Relaxed structures from a DFT study of interstitial W in CdSe (P63mc)

They can include metastable forms and reference structures, such as a clean host or a free molecule. Learned potentials proposed many of the starting structures, and made any amorphous part.

A periodic cell (Cd24Se24W), relaxed in r2SCAN+rVV10 with forces of up to 0.41 eV/Å left:
49
Lattice="8.6326 0 -7.0431 -4.3163 7.476 -7.0431 4.3163 7.476 7.0431" pbc="T T T"
W 4.346 7.507 -11.67
Cd 4.334 5.472 -9.862
Cd 2.597 8.486 -9.829
Cd 6.106 8.523 -9.84
Se 4.266 4.839 -7.38
Se 6.587 8.747 -7.336
Se 2.047 8.799 -7.347
Cd 4.452 2.244 -6.801
Cd -0.307 9.926 -6.81
Cd 8.757 10.186 -6.8
Cd 2.123 6.241 -6.698
Cd 6.441 6.169 -6.712
Cd 4.336 9.966 -6.697
Se -2.189 6.285 -4.958
Se 6.547 13.782 -4.953
Se 8.678 2.464 -4.939
Se 4.702 2.308 -4.193
Se -0.355 9.762 -4.192
Se 8.652 10.403 -4.191
Se 2.159 6.24 -4.09
Se 6.47 6.244 -4.101
Se 4.326 10 -4.088
Cd 4.504 12.599 -3.653
Cd 8.651 4.833 -3.624
Cd -0.162 5.053 -3.642
Cd 1.998 8.843 -3.46
Cd 6.668 8.834 -3.466
Cd 4.311 4.797 -3.436
Se 2.157 1.299 -1.214
Se 10.697 8.682 -1.207
Se 0.056 12.364 -1.219
Se 8.613 4.78 -0.976
Se -0.181 5.073 -0.991
Se 4.498 12.539 -0.998
Se 4.248 4.897 -0.775
Se 6.557 8.69 -0.805
Se 2.122 8.785 -0.796
Cd 10.827 6.154 -0.559
Cd 2.182 13.72 -0.57
Cd -0.08 2.473 -0.544
Cd 4.365 10.013 -0.154
Cd 6.489 6.143 -0.12
Cd 2.061 6.226 -0.126
Se 2.111 6.22 2.535
Se 6.545 6.202 2.537
Se 4.343 10.033 2.51
Cd 4.329 4.871 3.171
Cd 2.077 8.798 3.19
Cd 6.605 8.798 3.186

A periodic cell (Cd24Se24W, atomic moments summing to 1.7 μB), relaxed in r2SCAN+rVV10 with forces of up to 0.21 eV/Å left:
49
Lattice="8.6326 0 -7.0431 -4.3163 7.476 -7.0431 4.3163 7.476 7.0431" pbc="T T T"
W 4.325 7.977 -11.629
Cd 2.341 8.814 -10.038
Cd 6.244 8.743 -9.907
Se 4.295 4.955 -7.844
Se 2.003 8.788 -7.467
Se 6.539 8.728 -7.364
Cd 4.351 2.454 -6.963
Cd 6.448 6.13 -6.893
Cd 2.173 6.221 -6.918
Cd -0.282 9.947 -6.794
Cd 4.27 9.955 -6.824
Se 8.806 2.86 -4.907
Se -2.33 6.214 -4.639
Se 6.735 13.613 -4.638
Se 4.504 2.393 -4.338
Se 2.192 6.239 -4.287
Se 6.389 6.192 -4.258
Se 8.678 9.867 -4.336
Se -0.21 9.781 -4.182
Se 4.318 10.113 -4.202
Cd 0.095 12.34 -3.732
Cd -0.09 5.127 -3.609
Cd 8.657 5.132 -3.487
Cd 6.45 8.722 -3.514
Cd 2.131 8.792 -3.528
Cd 4.491 12.675 -3.52
Cd 4.26 4.832 -3.416
Cd 8.703 12.297 -3.414
Se 2.162 1.202 -1.081
Se 0.033 12.366 -1.088
Se -0.103 5.003 -0.994
Se 10.675 8.612 -1.027
Se 8.608 4.88 -0.885
Se 2.181 8.688 -0.87
Se 6.509 8.706 -0.854
Se 4.389 12.49 -0.895
Se 4.273 4.904 -0.776
Cd -0.079 2.395 -0.449
Cd 10.846 6.108 -0.219
Cd 2.121 13.662 -0.229
Cd 2.075 6.181 -0.064
Cd 4.335 9.967 -0.074
Cd 6.467 6.2 -0.05
Cd 0.151 10.041 0.093
Se 2.228 6.19 2.578
Se 6.554 6.234 2.591
Se 4.337 10.076 2.579
Cd 6.521 8.783 3.323
Cd 2.267 8.676 3.391

A periodic cell (Cd24Se24W, charge +1, atomic moments summing to 0.9 μB), relaxed in r2SCAN+rVV10 with forces of up to 0.19 eV/Å left:
49
Lattice="8.6326 0 -7.0431 -4.3163 7.476 -7.0431 4.3163 7.476 7.0431" pbc="T T T"
W 4.323 7.75 -11.68
Cd 4.336 4.921 -10.376
Cd 2.446 8.736 -9.953
Cd 6.167 8.724 -9.904
Se 4.283 4.959 -7.785
Se 6.536 8.741 -7.389
Se 2.036 8.809 -7.427
Cd 4.386 2.441 -6.919
Cd 2.174 6.244 -6.862
Cd 6.44 6.152 -6.871
Cd -0.261 9.981 -6.796
Cd 4.3 9.982 -6.772
Se 8.697 2.654 -4.92
Se -2.293 6.276 -4.678
Se 6.633 13.728 -4.681
Se 4.622 2.377 -4.298
Se 8.648 10.007 -4.343
Se 2.195 6.247 -4.243
Se 6.42 6.197 -4.246
Se -0.281 9.784 -4.182
Se 4.317 10.062 -4.16
Cd -0.03 5.05 -3.562
Cd 8.652 5.031 -3.531
Cd 6.498 8.723 -3.474
Cd 2.07 8.807 -3.501
Cd 4.393 12.599 -3.473
Cd 4.288 4.83 -3.417
Se 2.206 1.246 -1.121
Se 10.675 8.645 -1.081
Se 0.039 12.391 -1.107
Se -0.111 5.006 -0.952
Se 8.617 4.859 -0.915
Se 2.172 8.712 -0.851
Se 4.403 12.505 -0.857
Se 4.283 4.925 -0.78
Se 6.538 8.718 -0.824
Cd -0.055 2.39 -0.535
Cd 10.832 6.142 -0.322
Cd 2.132 13.712 -0.323
Cd 2.088 6.197 -0.081
Cd 6.486 6.198 -0.071
Cd 4.345 9.963 -0.078
Cd 0.14 10.07 0.078
Se 2.18 6.183 2.563
Se 6.542 6.23 2.576
Se 4.349 10.04 2.578
Cd 4.375 4.878 3.288
Cd 2.204 8.695 3.332
Cd 6.596 8.792 3.278

A periodic cell (Cd24Se24W, charge +1, atomic moments summing to 2.5 μB), relaxed in r2SCAN+rVV10 with forces of up to 0.18 eV/Å left:
49
Lattice="8.6326 0 -7.0431 -4.3163 7.476 -7.0431 4.3163 7.476 7.0431" pbc="T T T"
W 4.182 7.834 -11.749
Cd 6.571 8.857 -10.327
Cd 2.149 8.76 -10.195
Se 4.29 4.934 -7.802
Se 6.463 8.707 -7.758
Se 2.095 8.744 -7.62
Cd 6.572 13.651 -7.148
Cd 2.137 6.197 -6.978
Cd 6.467 6.18 -7.006
Cd 4.307 9.985 -6.957
Se 8.818 2.757 -4.602
Se 6.607 13.542 -4.499
Se 6.423 6.223 -4.367
Se -2.328 6.289 -4.37
Se 8.665 9.856 -4.404
Se 4.414 2.449 -4.341
Se 2.135 6.236 -4.344
Se 0.038 9.936 -4.347
Se 4.368 10.053 -4.322
Cd 4.276 4.936 -3.496
Cd 0.011 4.951 -3.528
Cd 2.233 8.74 -3.511
Cd 6.473 8.712 -3.492
Cd 8.643 5.246 -3.416
Cd 4.282 12.516 -3.411
Cd 8.613 12.221 -3.345
Se 2.209 1.227 -0.998
Se 10.732 8.662 -0.952
Se 0.049 12.379 -0.975
Se -0.061 4.943 -0.919
Se 4.307 4.979 -0.862
Se 2.158 8.682 -0.879
Se 6.48 8.727 -0.857
Se 8.649 4.969 -0.838
Se 4.275 12.494 -0.8
Cd -0.007 2.379 -0.222
Cd 2.106 6.182 -0.063
Cd 4.3 9.957 -0.051
Cd 6.471 6.227 -0.039
Cd 0.041 9.95 0.015
Cd 2.061 13.75 -0.02
Cd 4.203 2.535 0.078
Cd 8.646 9.901 0.074
Se 2.214 6.181 2.582
Se 6.533 6.259 2.597
Se 4.303 9.98 2.595
Cd 4.398 4.979 3.438
Cd 6.49 8.76 3.415
Cd 2.208 8.651 3.459

A periodic cell (Cd24Se24W, charge +1, atomic moments summing to 4 μB), relaxed in r2SCAN+rVV10 with forces of up to 0.13 eV/Å left:
49
Lattice="8.6326 0 -7.0431 -4.3163 7.476 -7.0431 4.3163 7.476 7.0431" pbc="T T T"
W 4.448 7.589 -11.788
Se 2.144 8.714 -7.886
Se 6.488 8.711 -7.905
Se 4.3 4.961 -7.849
Cd 6.474 6.219 -7.058
Cd 4.319 9.954 -7.08
Cd 8.604 2.461 -7.015
Cd 2.132 6.219 -7.049
Cd 6.504 13.713 -7.049
Se 4.247 2.517 -4.39
Se -2.094 6.09 -4.367
Se 6.443 6.239 -4.415
Se 2.168 6.255 -4.406
Se 8.622 9.907 -4.398
Se 0.114 10.016 -4.419
Se 4.342 9.975 -4.433
Se 6.472 13.678 -4.373
Se 8.581 2.651 -4.328
Cd 2.132 1.235 -3.48
Cd 4.308 5.001 -3.505
Cd 2.224 8.726 -3.496
Cd 6.45 8.711 -3.508
Cd -1.949 8.815 -3.467
Cd 4.227 12.399 -3.474
Cd 6.339 1.318 -3.447
Cd 0.189 4.873 -3.43
Cd 8.629 5.245 -3.409
Cd 8.632 12.301 -3.403
Se 4.31 4.981 -0.872
Se 2.158 8.707 -0.868
Se 6.45 8.708 -0.877
Se 10.761 8.723 -0.871
Se -0.015 12.421 -0.888
Se 4.296 12.454 -0.857
Se 2.144 1.239 -0.845
Se -0.003 4.956 -0.831
Se 8.635 4.994 -0.817
Cd 4.303 2.498 -0.009
Cd 2.157 6.221 -0.002
Cd 6.454 6.229 0.011
Cd 0.014 9.947 0.012
Cd 8.594 9.929 0.019
Cd 4.307 9.958 -0.003
Cd 2.119 13.685 -0.016
Se 2.187 6.242 2.64
Se 6.49 6.251 2.647
Se 4.312 9.941 2.637
Cd 4.34 5.012 3.521
Cd 2.166 8.724 3.536

A periodic cell (Cd24Se24W, charge +4, atomic moments summing to 1.8 μB), relaxed in r2SCAN+rVV10 with forces of up to 0.11 eV/Å left:
49
Lattice="8.6326 0 -7.0431 -4.3163 7.476 -7.0431 4.3163 7.476 7.0431" pbc="T T T"
W 4.797 7.267 -12.971
Cd 4.472 4.792 -10.329
Se 6.472 8.83 -7.96
Se 2.005 8.796 -7.923
Se 4.356 5.035 -7.781
Cd 2.226 6.37 -7.008
Cd 6.475 6.369 -7.028
Cd 4.24 9.816 -7.049
Cd 8.552 10.126 -6.97
Cd 4.224 2.543 -6.945
Cd -0.087 9.997 -6.876
Se 8.616 2.042 -4.789
Se -2.182 6.189 -4.56
Se 6.885 13.808 -4.529
Se 6.475 6.167 -4.41
Se 2.291 6.393 -4.393
Se 4.349 9.875 -4.439
Se 8.519 9.934 -4.369
Se 4.252 2.529 -4.301
Se 0.024 10.047 -4.257
Cd 4.766 12.308 -3.72
Cd 0.313 4.989 -3.601
Cd 10.701 8.721 -3.584
Cd 6.369 1.266 -3.471
Cd -2.099 8.764 -3.498
Cd 4.329 5.015 -3.42
Cd 8.656 5.309 -3.384
Cd 6.42 8.617 -3.412
Cd 2.184 8.821 -3.382
Cd 2.524 13.556 -1.345
Se 4.7 12.309 -1.053
Se -0.013 5.234 -1.011
Se 10.681 8.802 -0.922
Se 8.489 4.864 -0.834
Se 4.21 4.961 -0.79
Se 6.474 8.636 -0.774
Se 2.075 8.887 -0.773
Se 2.005 1.091 -0.574
Se 0.01 12.831 -0.623
Cd -0.153 2.777 -0.386
Cd 10.416 6.356 -0.065
Cd 2.15 6.368 -0.009
Cd 4.33 9.918 0.037
Cd 6.359 6.168 0.079
Se 2.213 6.215 2.646
Se 4.253 10.003 2.7
Se 6.688 6.158 2.826
Cd 6.408 8.727 3.393
Cd 4.357 5.063 3.551
